DFT results

HSE06 hybrid DFT predicts that Si incorporated on the B sublattice in GaAl₂BP₄ in P3m1 (1/4 substitution) (remark: doubtful: the cell isn't fully relaxed) has a calculated widest gap near the Fermi level of 0.547 eV and a calculated gap between filled and empty levels of 0.000 eV. HSE06 hybrid DFT gives a neutral Ag monovacancy in KAgF₄ (potassium tetrafluoroargentate(III)) in I4/mcm (24 atoms/cell) (remark: doubtful) a calculated widest gap near the Fermi level of 1.357 eV. HSE06 hybrid DFT predicts that a neutral Ba monovacancy in Ba₂H₃I in P-3m1 (24 atoms/cell) has a calculated widest gap near the Fermi level of 3.692 eV and a calculated gap between filled and empty levels of 3.692 eV. GGA-PBEsol predicts that Zn incorporated on the Si sublattice (site 4 of 4) in 8H-silicon carbide in P6₃mc (doped with 3.12% zinc) (remark: doubtful: the moment doesn't fit the electron count, so bands are partly filled on this k-mesh) has a calculated widest gap near the Fermi level of 0.958 eV and a calculated gap between filled and empty levels of 0.000 eV. As measured, undoped SiC (8H, P63mc) has a band gap of 2.86 eV (indirect, exciton gap). AM05 gives Sb substituting for S in AgCNS in Pnnm (1 in 16) a calculated widest gap near the Fermi level of 1.680 eV and a calculated gap between filled and empty levels of 0.135 eV. When AgCNS (C2/c) is measured, the band gap is 3.4 eV (powder, nanostructure, diffuse reflectance). PBE0 gives the neutral I self-interstitial in CsCu₂Cl₂I in P2₁/m (24 atoms/cell) a calculated widest gap near the Fermi level of 1.801 eV, a calculated gap between filled and empty levels of 1.453 eV, a net spin moment of the cell of 1 μB and a largest spin moment on one atom of 0.380 μB. HSE06 hybrid DFT gives the neutral In self-interstitial in In₂Ga₂S₃Te in Pm (32 atoms/cell) a calculated widest gap near the Fermi level of 0.500 eV and a calculated gap between filled and empty levels of 0.000 eV. r2SCAN meta-GGA predicts that Ba₃NiO₄ in R-3c has a calculated widest gap near the Fermi level of 1.139 eV and a calculated gap between filled and empty levels of 1.139 eV. GGA-PBEsol gives CsC₂O₂ in C2/m a calculated widest gap near the Fermi level of 2.645 eV and a calculated gap between filled and empty levels of 2.645 eV. vdW-DF-cx gives a neutral Se monovacancy (next to 3 Bi and 3 Sr) in Sr₃Bi₂Se₆ in R-3m (33 atoms/cell) a calculated widest gap near the Fermi level of 0.575 eV and a calculated gap between filled and empty levels of 0.575 eV. DD-RSH-CAM gives Sn incorporated on the In sublattice in LiCd₂InTe₄ in I-42m (1/4 substitution) (remark: doubtful: the k-mesh, or the interpolation on it, may be too coarse) a calculated widest gap near the Fermi level of 0.594 eV, a net spin moment of the cell of 1 μB and a largest spin moment on one atom of 0.157 μB. RS-DDH predicts that Ag2HgI4 in I-42m has a calculated widest gap near the Fermi level of 2.795 eV and a calculated gap between filled and empty levels of 2.795 eV. In experiments on Ag2HgI4 (I-4), the band gap is 2.45 eV (nanostructure, diffuse reflectance).